PET-OMat-S (machine-learned potential) run on tetragonal Pb4CdS5 [I4, #79] (remark: without LO-TO splitting) finished: highest phonon wavenumber at q = 0 (without LO–TO splitting) = 216 cm^-1
WC run on CaLa3Pt2 [Pmc21], (110) surface, 13.0 Å film finished: density of states within about 0.2 eV of the Fermi energy = 1.012 states/eV per atom
r²SCAN run on monoclinic Zr2CoS4(0 1 0) surface [Cm, #8], 3.6 Å thick film finished: max. atomic spin moment m_s = 1.564 μB
PBEsol+SOC run on rhombohedral K2TlAsCl6 [R3, #146], Sr on the K site (Sr_K) (site 1 of 2), substitution level 1/6 finished: M_tot per cell = 0.972 μB, max. atomic spin moment m_s = 0.343 μB, maximum on-site orbital magnetic moment (absolute value) = 0.251 μB
PET-OMat-S (machine-learned potential) run on orthorhombic Ba2TiS3Se [Immm, #71] finished: G_VRH = 25.92 GPa, polycrystalline Young's modulus (Hill) = 66.85 GPa, VRH Poisson's ratio = 0.290, polycrystalline longitudinal sound velocity = 4.477 km s⁻¹, transverse acoustic velocity v_T in polycrystalline form = 2.436 km s⁻¹, Θ_D (elastic) = 269.6 K
HSE run on hexagonal pentatitanium trisilicide (Ti5Si3) [P63/mcm, #193], Au on the Ti site (Au_Ti) (15-fold site), substitution level 1/20 finished: substitution energy E_sub = 1.59 eV
r²SCAN run on orthorhombic Sc3RhNi2SiGe2 [Amm2, #38] finished: density of states within about 0.4 eV of the Fermi energy = 0.483 states/eV per atom, energy of mixing ΔE_mix (reference states: Sc3RhNi2Ge3 and Sc3RhNi2Si3, both in space group Amm2) = -23.48 meV per atom
HSE run on SnWMoS6, neutral vacancy on the S sublattice (V_S) (next to 1 Mo and 2 Sn) in a sheet, 27 atoms per supercell (remark: doubtful: the moment doesn't fit the electron count, so bands are partly filled on this k-mesh) finished: theoretical HOMO-LUMO gap = 0.000 eV, M_tot per cell = 1.5 μB, max. atomic spin moment m_s = 1.070 μB
HSE run on ilmenite-type calcium stannate, Se on the O site (Se_O), substitution level 1/24 finished: theoretical largest energy gap near the Fermi level = 3.692 eV, theoretical HOMO-LUMO gap = 3.692 eV; vs experiment: undoped CaSnO3 (R-3): band gap 4.4 eV (powder, optical absorption)
HSE run on monoclinic In5GaP6 [P2, #3], C on the P site (C_P) (next to 1 Ga and 3 In), substitution level 1/12 finished: theoretical largest energy gap near the Fermi level = 1.351 eV, theoretical HOMO-LUMO gap = 0.000 eV
DFT-LDA run on orthorhombic Ge2SeTe [Pmc21, #26] finished: theoretical energy gap = 0.49 eV
r²SCAN run on orthorhombic SrCaMg2Ag4 [Pmm2, #25] (remark: doubtful: the cell and its end members may not have kept one structure) finished: energy of mixing ΔE_mix (reference states: SrCaAg6 and SrCaMg6, both in space group Pmm2) = -92.43 meV per atom
r²SCAN+SOC run on monoclinic Ru2NiAgAl6 [C2, #5], Hg on the Al site (Hg_Al) (site 4 of 6), substitution level 1/18 (remark: doubtful: it includes the strain energy of another functional's geometry) finished: substitution energy E_sub = 1.90 eV
HSE12+SOC run on orthorhombic LaO2(0 1 0) surface [Immm, #71], 13.2 Å thick film (remark: doubtful: it includes the strain energy of another functional's geometry) finished: specific surface energy = 0.57 J m⁻²
r²SCAN+D3(BJ) run on tetragonal yttrium niobate(0 0 1) surface [I41/a, #88], 10.9 Å thick film finished: specific surface energy = 1.20 J m⁻²
HSE run on monoclinic Ga3AlP2Sb2 [C2, #5] finished: theoretical largest energy gap near the Fermi level = 1.614 eV, theoretical HOMO-LUMO gap = 1.614 eV
HISS run on monoclinic In3GaS4Te2 [Cm, #8] finished: density of states within about 0.4 eV of the Fermi energy = 0.012 states/eV per atom
HSE run on orthorhombic ZrCuSn [Pnma, #62] finished: theoretical energy gap = 0.00 eV
r²SCAN run on orthorhombic SrMgH4 [Cmc21, #36], La on the Sr site (La_Sr), substitution level 1/8 finished: substitution energy E_sub = 0.64 eV
HSE06+D3(BJ) run on monoclinic In2SeS4 [C2/m, #12] (remark: doubtful: it includes the strain energy of another functional's geometry) finished: energy of mixing ΔE_mix (reference states: In2Se5 and In2S5, both in space group C2/m) = -70.69 meV per atom
SevenNet-l3i5 (machine-learned potential) run on tetragonal Mg2Rh2Al [P4/mbm, #127] finished: formation energy per atom = -0.63 eV per atom
r²SCAN run on triclinic Sc6P2Te3S [P-1, #2], As on the P site (As_P), substitution level 1/6 finished: substitution energy E_sub = 0.32 eV
HSE run on tetragonal Ti4Fe(1 0 0) surface [I4/m, #87], 14.1 Å thick film finished: work function Φ = 3.82 eV
HSE06+BSE run on SrZrO3 [Pnma] finished: reflectance at 589 nm = 13.52 %, refractive index n (λ = 589 nm) = 2.163
GGA-PBEsol run on rhombohedral CuGaTi2O6 [R3, #146], Mn on the Cu site (Mn_Cu), substitution level 1/4 finished: M_tot per cell = 4 μB, max. atomic spin moment m_s = 4.226 μB
r²SCAN run on monoclinic Pd7ZnSb2As2 [C2/m, #12], Ga on the Zn site (Ga_Zn), substitution level 1/4 finished: density of states within about 0.4 eV of the Fermi energy = 0.404 states/eV per atom
r²SCAN+SOC run on tetragonal ZrIn2Al [I4/mmm, #139], neutral interstitial Al (Al_i), 36 atoms per supercell finished: density of states within about 0.4 eV of the Fermi energy = 0.258 states/eV per atom
vdW-DF-C09 run on rhombohedral CrSb3SeS7 [R3m, #160] (remark: doubtful: it includes the strain energy of another functional's geometry) finished: energy of mixing ΔE_mix (reference states: CrSb3S8 and CrSb3Se8, both in space group R-3m) = 1.581 meV per atom
GGA-PBEsol run on tetragonal Mg2Pd(1 0 1) surface [I4/mcm, #140], 8.4 Å thick film finished: theoretical energy gap = 0.00 eV
r²SCAN0 run on Na2SiTeO6 [R3], F substituting for O (4-fold site), 1 in 24 (remark: doubtful) finished: theoretical largest energy gap near the Fermi level = 2.861 eV
GGA-PBEsol run on orthorhombic lithium oxide (Li2O) [Pnma, #62], Pd on the Li site (Pd_Li) (3-fold site), with 6.25% palladium finished: a-axis length = 5.195 Å, b-axis lattice constant = 3.093 Å, lattice parameter c = 6.096 Å, avg. dopant–NN distance (3 neighbors) = 2.238 Å, change in cell volume per atom = 6.973 %
r²SCAN run on orthorhombic Bi2Se2ICl [Pmn21, #31] finished: average distance from Cl to its 2 nearest neighbors = 2.931 Å